formula & symmetry & case & theory & remark & result & measured \\
\hline
BeSiSb2 & I-42d & - & evGW0@r2SCAN & - & calculated smallest direct gap 1.428 eV & - \\
chalcopyrite MgSnSb$_2$ & - & - & DFT (r2SCAN) & - & hole mass (harmonic mean over directions) 0.144 m_e; shear modulus (Hill average) 18.57 GPa; Young's modulus (Hill average) 48.38 GPa; elastic constant C11 57.13 GPa; elastic constant C12 32.48 GPa & - \\
orthorhombic TiAuAl intermetallic & Immm, orthorhombic & - & rSCAN & - & density of states within about 0.2 eV of the Fermi level 0.828 states/eV per atom; energy relative to the F-43m structure -3.61 meV/atom & - \\
CoPt7Ge2 & Cm & - & DFT (r2SCAN) & - & magnetic moment 0.24 μB per atom & - \\
trigonal MoTiSi$_3$C$_5$ & P3m1, trigonal & - & DFT (r2SCAN) & - & formation energy -0.05 eV per atom & - \\
cubic MgTiFe$_4$ intermetallic & F$\bar{4}$3m, cubic & - & PBEsol+SOC & doubtful & calculated band gap 0.00 eV & - \\
tetragonal YIr$_2$B$_2$C & I4/mmm, tetragonal & - & DFT (PBEsol) & - & density of states within about 0.2 eV of the Fermi level 0.324 states/eV per atom; shear modulus (Hill average) 66.14 GPa; Young's modulus (Hill average) 182.0 GPa; elastic constant C11 361.4 GPa; elastic constant C12 191.6 GPa; elastic constant C13 186.9 GPa & - \\
NbW4Mo & C2/m & - & MACE-MPA-0 (machine-learned potential) & - & formation energy -0.05 eV per atom & - \\
hexagonal zinc telluride & P6$_3$mc, hexagonal & shear strain of +2.25% between the [1$\bar{1}$00] and [11$\bar{2}$0] directions & GLLB-SC & - & calculated band gap 1.91 eV & ZnTe (P63mc): band gap 2.3 eV (nanostructure, micro-photoluminescence of single nanowires at room temperature) \\
monoclinic magnesium mercury sulfide (MgHg$_2$S$_3$) & Cc, monoclinic & uniaxial strain ∥ [010]: +1.2% & DFT (r2SCAN) & - & volume 24.9 Å³ per atom & - \\
tetragonal MnOsAl intermetallic & P4/nmm, tetragonal & uniaxial strain ∥ [100]: +1% & DFT (r2SCAN) & - & density of states within about 0.2 eV of the Fermi level 0.829 states/eV per atom; energy relative to the unstrained cell 1.061 meV/atom; uniaxial stress, positive in tension 2.657 GPa & - \\
Pb3Ta2O8 & R-3m & - & hybrid DFT (HSE06) & - & formation energy -1.98 eV per atom & - \\
laitakarite (Bi$_4$Se$_3$) & - & (0001) biaxial strain, ε$_∥$ = +3%, ε$_⊥$ = 0 & GFN1-xTB (tight binding) & without LO-TO splitting & highest zone-center phonon 184 cm⁻¹ & - \\
orthorhombic Al$_4$NP$_3$ & Amm2, orthorhombic & - & GFN1-xTB (tight binding) & - & volume 19.4 Å³ per atom & - \\
Pb4CdSTe4 & R-3m & -1.6% biaxial strain in the (0001) plane & DFT (r2SCAN) & - & volume 31.2 Å³ per atom & - \\
orthorhombic Na$_4$Be$_4$As$_3$P & Imm2, orthorhombic & - & hybrid DFT (HSE06) & - & formation energy -0.50 eV per atom & - \\